{"compound": "rhombohedral RbLaSSe", "space_group": "R3m", "method": "PBEsol", "static ε_r": 12.6}
{"compound": "rhombohedral Ba2CuO2F", "space_group": "R-3m", "method": "PBEsol", "static ε_r": 12.3}
{"compound": "orthorhombic Hf2N2Se", "space_group": "Immm", "method": "PBEsol", "static ε_r": 26.1}
{"compound": "fergusonite LaNbO4", "space_group": "C2/c", "system": "-1.2% biaxial strain in the (001) plane", "method": "PBEsol", "static ε_r": 22.8, "experiment": "unstrained LaNbO4 (C2/c): static permittivity 19.3 (powder, microwave dielectric measurement)"}
{"compound": "tetragonal Cs2SeI4", "space_group": "I4/mmm", "system": "-1.5% biaxial strain in the (001) plane", "method": "PBEsol", "static ε_r": 7.5}
{"compound": "orthorhombic RbCa2TaO5", "space_group": "Immm", "method": "r2SCAN+D3(BJ)-ATM", "static ε_r": 20.7}
{"compound": "rhombohedral Sn3SbO4F3", "space_group": "R3", "method": "r2SCAN", "static ε_r": 17.6}
{"compound": "trigonal Li2RhO2F", "space_group": "P-3m1", "method": "PBEsol", "static ε_r": 18.7}
{"compound": "zinc blende AlAs", "space_group": "F-43m", "system": "+1% biaxial strain in the (111) plane", "method": "r2SCAN", "static ε_r": 10.3, "experiment": "unstrained AlAs (zincblende, F-43m): static permittivity 10.1 (298 K)"}
{"compound": "Sn2TaNbO7", "space_group": "Cm", "system": "+1% uniaxial strain along [001]", "method": "r2SCAN", "static ε_r": 31.8}
{"compound": "InAl3Sb4", "space_group": "Pmm2", "system": "-1.6% uniaxial strain along [100]", "method": "PBEsol", "remark": "doubtful", "static ε_r": 14.5}
{"compound": "rhombohedral Na2LaO6I", "space_group": "R-3", "system": "-2% biaxial strain in the (11-20) plane", "method": "PBEsol", "static ε_r": 15.3}